DFT results

RbHg2F (space group Cmcm) by r2SCAN+rVV10 → electron effective mass 0.40 m0
C16H20N10O4S2Zn (space group P-1) by r2SCAN+rVV10 → formation enthalpy -0.22 eV per atom
monoclinic Rb<sub>2</sub>Cu<sub>2</sub>MnTe<sub>4</sub> (space group No. 12) by r2SCAN+rVV10 → principal component of the electric field gradient at the rubidium site 3.53 ×10²¹ V/m², (V<sub>xx</sub> − V<sub>yy</sub>)/V<sub>zz</sub> at the Rb site 1, absolute value of the nuclear quadrupole coupling constant of rubidium 11.4 MHz, maximum rubidium nuclear quadrupole resonance (NQR) frequency 6.58 MHz, principal component of the electric field gradient at the copper site 1.58 ×10²¹ V/m², (V<sub>xx</sub> − V<sub>yy</sub>)/V<sub>zz</sub> at the Cu site 0.39
monoclinic Ga<sub>3</sub>AlN<sub>4</sub> (space group No. 6) by DFT-HSE06 → calculated direct band gap 3.72 eV, calculated band-gap energy (incl. SOC) 3.72 eV [experiment: Al0.25Ga0.75N (alloy, amorphous): optical gap = 4.1 eV (film, from transmission cutoff near 300 nm, UV-visible transmission); Ga3AlN4 (alloy, P63mc): band gap = 3.95 eV (film, 106 nm, 300 K, spectroscopic ellipsometry)]
rhombohedral HfTiNi<sub>2</sub> (space group No. 166) by DFT-r2SCAN → formation enthalpy -0.39 eV per atom
orthorhombic Hf<sub>4</sub>Zn<sub>3</sub>In (space group No. 47) by DFT-r2SCAN → resistivity–mean free path product along the worst axis 21.2 ×10⁻¹⁶ Ω m²
K2CrCl3F (space group Immm) by r2SCAN+U → separation of the two highest valence bands in the VBM spin channel 1.24 eV
orthorhombic Ni<sub>2</sub>InGa<sub>5</sub> (space group No. 71) by DFT-r2SCAN → reflectance at a wavelength of 450 nm 56 %, reflectance at a wavelength of 550 nm 64 %, reflectance at a wavelength of 633 nm 67 %, reflectance at a wavelength of 650 nm 66 %